First-principles data

Zr4CoIr3Sb4 in P-43m by DFT-PBEsol (remark: doubtful) -> average high-frequency dielectric constant 16.57, static refractive index n(0) averaged over directions 4.071
half-Heusler GeHfPt by DFT-PBE (remark: doubtful) -> average high-frequency dielectric constant 17.64, static refractive index n(0) averaged over directions 4.200
GeMgN₂ in R3̄m, #166, -1% biaxial strain parallel to (0001) by DFT-r2SCAN -> average high-frequency dielectric constant 5.674, static refractive index n(0) averaged over directions 2.382, double refraction (ne − no) -0.174
Al₂GaN₆Sc₃ in C2/m, #12 by DFT-PBEsol (remark: doubtful) -> average high-frequency dielectric constant 9.686
InAlN2 in P3m1 by DFT-PBEsol (remark: doubtful) -> average high-frequency dielectric constant 6.379, static refractive index n(0) averaged over directions 2.526
alpha-Si3N4 in P31c, -3.6% biaxial strain in the (0001) plane by DFT-r2SCAN -> average high-frequency dielectric constant 4.016 [experimental value: unstrained Si3N4 (phase not stated): electronic permittivity = 4]
CdS in P63mc, at 0.5 GPa by DFT-PBE (remark: doubtful) -> average high-frequency dielectric constant 6.252, static refractive index n(0) averaged over directions 2.501 [experimental value: CdS (phase not stated) at ambient pressure: refractive index = 2.5 (average over directions); CdS (wurtzite, P63mc) at ambient pressure: electronic permittivity = 5.31]
MoO₆Tl₂ in P3̄1m, #162 by DFT-PBEsol (remark: doubtful) -> average high-frequency dielectric constant 9.773, static refractive index n(0) averaged over directions 3.126
zinc blende GaP in F4̄3m, #216 by DFT (LDA) -> average high-frequency dielectric constant 10.91, static refractive index n(0) averaged over directions 3.303, double refraction (ne − no) 0.000 [experimental value: electronic permittivity = 8.9 (far-infrared ellipsometry), refractive index = 3.36 (zincblende, 300 K)]
BiScSe₂Te in R3m, #160 by PBE+D3(BJ) (remark: doubtful) -> average high-frequency dielectric constant 16.75, static refractive index n(0) averaged over directions 4.092
Mo2Se3Te in P3m1, +0.75% uniaxial strain along [0001] by PBE+D3(BJ) (remark: doubtful) -> average high-frequency dielectric constant 15.41, static refractive index n(0) averaged over directions 3.925
FLaMg₂Te₃ in P6̄m2, #187 by DFT-PBE -> average high-frequency dielectric constant 8.715
Cs₂O in R3̄m, #166, -3% equibiaxial strain in (0001), other strain components zero by DFT-PBE (remark: doubtful) -> average high-frequency dielectric constant 4.732
AlN₃ScY in Imm2, #44 by DFT (LDA) (remark: doubtful) -> average high-frequency dielectric constant 9.736, static refractive index n(0) averaged over directions 3.120
B1 ClRb by PBE+D3(BJ) -> average high-frequency dielectric constant 2.357, static refractive index n(0) averaged over directions 1.535, double refraction (ne − no) 0.000 [experimental value: electronic permittivity = 2.19 (NaCl structure, square of refractive index), refractive index = 1.51 (at 589 nm, cation coordination 6, mean if anisotropic)]
rutile (O₂Ti) by DFT-r2SCAN -> average high-frequency dielectric constant 6.997, static refractive index n(0) averaged over directions 2.645, double refraction (ne − no) 0.229 [experimental value: electronic permittivity = 7.33 (rutile, low temperature), refractive index = 2.9 (rutile, larger of the two principal indices), size of the birefringence = 0.287 (rutile, at 589 nm)]
GeSi in P6̄m2, #187, +1.6% equibiaxial strain in (0001), other strain components zero by DFT-r2SCAN (remark: doubtful) -> average high-frequency dielectric constant 13.14
vacancy-ordered double perovskite Cl₆Rb₂Zr by DFT-PBE -> average high-frequency dielectric constant 2.782, static refractive index n(0) averaged over directions 1.668, double refraction (ne − no) 0.000
Ge₃O₈Sn in Immm, #71 by DFT-PBEsol (remark: doubtful) -> average high-frequency dielectric constant 4.542, static refractive index n(0) averaged over directions 2.131
altaite (PbTe) by DFT-PBEsol (remark: doubtful) -> average high-frequency dielectric constant 30.36, static refractive index n(0) averaged over directions 5.510 [experimental value: electronic permittivity = 32.8 (low temperature), refractive index = 5.48 (at 18520 nm)]
HfO₄Sn in P4/mmm, #123 by DFT (LDA) (remark: doubtful) -> average high-frequency dielectric constant 5.593, static refractive index n(0) averaged over directions 2.365
α-Ge₃N₄ by DFT-r2SCAN -> average high-frequency dielectric constant 4.934
CsKSe₂Zn in P4̄m2, #115 by DFT-PBEsol (remark: doubtful) -> average high-frequency dielectric constant 5.949, static refractive index n(0) averaged over directions 2.439
Al₂AsP in P4̄m2, #115, uniaxial [001] strain of -1.5% by DFT (LDA) (remark: doubtful) -> average high-frequency dielectric constant 8.929